First-principles data

MgZnTe2 [R3m] | RPBE | calculated E_gap 1.40 eV
Rh₈FeMg₃O₁₆ [Cm, monoclinic] | PBE+U | magnetization M 0.14 μB per atom
BiAuHg₂ [F4̄3m, cubic] | DFT-PBEsol | density of states within about 0.2 eV of the Fermi energy 0.476 states/eV per atom | average Fermi velocity 8.139 10⁵ m/s
CdNi₃Ge₄O₈ [Pm, monoclinic] | optB88-vdW (remark: not the ground state) | magnetization M 0.37 μB per atom
Al₂GaIn₃N₆ [Cm, monoclinic], biaxial ε∥ = -1.2%, (001) plane | DFT-r2SCAN | hole effective mass (harmonic mean over directions) 0.466 m_0
14H-silicon carbide, biaxial ε∥ = +1%, (0001) plane | DFT-PBE | E_strain 3.165 meV per atom | mean in-plane stress (negative in compression) 5.538 GPa
MoNbTe₄ [Cm, monoclinic] | r²SCAN+rVV10 | volume per atom 26.1 A^3/atom
ordered Ta₀.₅Nb₀.₅Ge₂ [F222, orthorhombic] | DFT-r2SCAN | density of states within about 0.2 eV of the Fermi energy 0.312 states/eV per atom
SnMgSeTe [P6̄m2, hexagonal] | r²SCAN+rVV10 | a 4.478 angstrom | c-axis length 16.32 angstrom | density 4.097 g/cm³ | average nearest-neighbour interatomic distance 2.726 angstrom | smallest first-neighbour distance of magnesium 2.683 angstrom | longest Mg–neighbour distance in the first coordination sphere 2.703 angstrom
Ag₄Fe₆Na [Fddd, orthorhombic] | DFT-PBE | volume per atom 17.3 A^3/atom
ZrW2Mo [P2/m], at 10 GPa | EAM (force field) | volume per atom 16.3 A^3/atom
Al₄Ni₃Pt [P4/mmm, tetragonal], +1.8% [001]/[110] shear strain | DFT-r2SCAN | average nearest-neighbour interatomic distance 2.485 angstrom | smallest first-neighbour distance of platinum 2.627 angstrom | longest Pt–neighbour distance in the first coordination sphere 3.121 angstrom
KLiNb2O6 [R3m], -1.6% biaxial strain in the (0001) plane | PET-OMat-S (machine-learned potential) | E_strain 3.320 meV per atom | mean in-plane stress (negative in compression) -1.979 GPa
VLiK₂S₄ [Fddd, orthorhombic], biaxial ε∥ = +1%, (001) plane | DFT (LDA) | CBM effective mass 1.41 m_0
NbTaHfC₃ [P3m1, trigonal] | vdW-DF-C09 | density of states within about 0.4 eV of the Fermi energy 0.289 states/eV per atom
wurtzite gallium antimonide [P6₃mc, hexagonal], ε_[112̄0] = +1.2%, uniaxial | SevenNet-l3i5 (machine-learned potential) (remark: without LO-TO splitting) | highest optical phonon frequency at Γ 175 1/cm [observed: GaSb (F-43m): highest zone-centre phonon 226 cm⁻¹ (by Raman scattering, on a bulk sample)]